cubic Sc₃TiN₄ (space group Pm-3m), +3% uniaxial deformation along [111] by GGA-PBE (remark: doubtful) -> density of states within about 0.2 eV of the Fermi level 0.167 states/eV per atom
hexagonal RbCa₄AsO₃ (space group P-6m2) by RPBE -> hole mass (harmonic mean over directions) 2.221 m_e
tetragonal ReCu (space group P4/mmm) by PET-OMAD-S (machine-learned potential) -> volume 13.1 Å³/atom
cubic perovskite rubidium trifluorozincate, ε_biax = -1% in the (110) plane by PBE+D3 -> volume 14.6 Å³/atom; vs measured: unstrained RbZnF3 (P63/mmc): volume 14.50 Å³/atom (diffraction)